compound & space group & system & functional & remark & result & measured \\
\hline
WC & P63mc & +1.2% biaxial strain in the (0001) plane & DFT-LDA & - & lattice constant a 3.567 Å; lattice constant c 8.511 Å; density 13.87 g/cm³; mean distance to the nearest neighbour 2.052 Å; shortest distance from C to its first shell of neighbours 2.043 Å; longest distance from C to its first shell of neighbours 2.146 Å & unstrained WC (α, hexagonal, P-6m2): density 15.7 g/cm³ (293 K) \\
Pd4GeSi3 & R3 & - & SevenNet-l3i5 (machine-learned potential) & - & formation energy -0.4 eV per atom & - \\
Al₄C₅HfZr & R3m & - & LDA (VWN) & - & density of states within about 0.4 eV of the Fermi level 0.165 states/eV per atom & - \\
Al₃As₂Sb & P3m1 & fixed Ga₃SbAs₂ cell & GGA-PBE & - & mean distance to the nearest neighbour 2.524 Å; mean distance from the Al site to its 4 nearest neighbours 2.566 Å & - \\
Ge₂NbO₆Sc & Amm2 & (001) biaxial strain, ε∥ = -3%, ε⊥ = 0 & HSE & - & calculated smallest direct gap 4.012 eV & - \\
ordered Hf₀.₂₅Ti₀.₇₅O₂ & C222 & - & GGA-PBEsol & - & volume 12 Å³ per atom & - \\
IrLaP & I4₁md & (110) biaxial strain, ε∥ = -2.25%, ε⊥ = 0 & SCAN & - & calculated band gap 0.0 eV & unstrained IrLaP (I41md): band gap 0 eV (a metal, no gap) \\
CHfNV & R3m & (0001) in-plane biaxial strain of -0.5% & GGA-PBEsol & - & lattice constant a 3.061 Å; lattice constant c 14.98 Å; density 10.47 g/cm³; mean distance to the nearest neighbour 2.131 Å; shortest distance from Hf to its first shell of neighbours 2.213 Å; longest distance from Hf to its first shell of neighbours 2.222 Å & - \\
alpha-PbO & P4/nmm & - & PBE+D3(BJ) & - & lattice constant a 4.034 Å; lattice constant c 4.994 Å; density 9.119 g/cm³; mean distance to the nearest neighbour 2.341 Å & a = 3.96 Å (litharge (red, α, B10 type)), density 9.35 g/cm³ (red, tetragonal (litharge), 303 K, X-ray) \\
HfZr & P-6m2 & +2% biaxial strain in the (0001) plane & GGA-PBEsol & - & strain normal to the (0001) plane -1.475 % & - \\
AlAs₃In₂ & I4̄m2 & (110) biaxial strain, ε∥ = -3.6%, ε⊥ = 0 & GGA-PBE & - & lowest optical phonon at the zone centre (negative if imaginary) 43.30 cm⁻¹ & - \\
Ba₆O₁₈TiV₅ & P1 & - & PBE+U & - & magnetic moment 0.2 μB per atom & - \\
MoSSe & - & 2D form & HSEsol & doubtful & ionization energy 6.5 eV & - \\
GeN₈Si₂Sn₃ & Pm & (001) in-plane biaxial strain of +3% & HSE06@PBE & - & calculated smallest direct gap 2.666 eV & - \\
CuNi2O4 & Fd-3m & +1.6% biaxial strain in the (001) plane & GGA-PBEsol & - & largest spin moment on one atom 0.255 μB; energy relative to the unstrained cell 1.698 meV/atom & - \\
CdMn₂NiSb₂ & R3m & - & MACE-MPA-0 (machine-learned potential) & - & lowest optical phonon at the zone centre (negative if imaginary) 52.93 cm⁻¹ & - \\
ZrGeO4 & I-4m2 & +4.5% biaxial strain in the (110) plane & HSEsol & - & calculated smallest direct gap 4.503 eV & - \\
ordered Si₂.₅Ge₀.₅N₄ & Pm & (001) biaxial strain, ε∥ = +4.5%, ε⊥ = 0 & vdW-DF-cx & - & calculated smallest direct gap 3.313 eV & - \\
Al₃O₆Sc & R3 & (0001) in-plane biaxial strain of -1.5% & rSCAN & doubtful & hole mass (harmonic mean over directions) 2.801 m_e & - \\
Sn3Si & P-6m2 & - & r²SCAN & - & density of states within about 0.2 eV of the Fermi level 0.083 states/eV per atom & - \\
ThTi2O6 & C2/m & +2% uniaxial strain along [001] & r²SCAN & - & volume 13 Å³ per atom & unstrained ThTi2O6 (C2/m): volume 12.86 Å³/atom (diffraction) \\
ordered Ga₀.₅Al₀.₅Sb & Pm & uniaxial strain ∥ [010]: -1.6% & HSE06@PBE & - & calculated band gap 1.1 eV & - \\
NiWMo2 & Cmm2 & +1.6% uniaxial strain along [100] & PET-OMAD-S (machine-learned potential) & - & volume 14 Å³ per atom & - \\
K3N & P63/mmc & - & DFT-LDA & - & lattice constant a 4.976 Å; lattice constant c 8.592 Å; density 2.367 g/cm³; mean distance to the nearest neighbour 2.797 Å & - \\
NbP & I41md & +1% biaxial strain in the (001) plane & MACE-MPA-0 (machine-learned potential) & - & energy relative to the unstrained cell 3.748 meV/atom; mean in-plane stress, positive in tension 3.789 GPa & - \\
ZrSiO4 & P4/nbm & - & GGA-PBEsol & - & density 5.247 g/cm³; mean distance to the nearest neighbour 1.757 Å; lattice constant a 5.071 Å; lattice constant c 4.513 Å; mean distance from the Si site to its 4 nearest neighbours 1.669 Å & ZrSiO4 (zircon, I41/amd): density 4.56 g/cm³ (theoretical density) \\
In2Al3P5 & R3m & - & HSE03 & - & calculated band gap 1.9 eV & - \\
ordered Ta₂.₅Nb₂.₅Ge₃ & Cm & [010]–[100] shear strain: +2.4% & GGA-PBEsol & - & density of states within about 0.4 eV of the Fermi level 0.399 states/eV per atom; energy relative to the unstrained cell 4.158 meV/atom; shear stress 3.360 GPa & - \\
CoCsO₉P₃ & P1 & - & PBE+U & - & largest spin moment on one atom 2.780 μB & - \\
S₃Se₅Sn₃Ti & P3m1 & (0001) in-plane biaxial strain of +0.5% & r²SCAN & doubtful & electron effective mass 0.83 electron masses & - \\
C₂SiTi & P6₃mc & - & GGA-PBE & - & electron effective mass 0.72 electron masses & - \\
cubic perovskite cesium calcium chloride & - & - & PET-OMat-S (machine-learned potential) & - & volume 33 Å³ per atom & - \\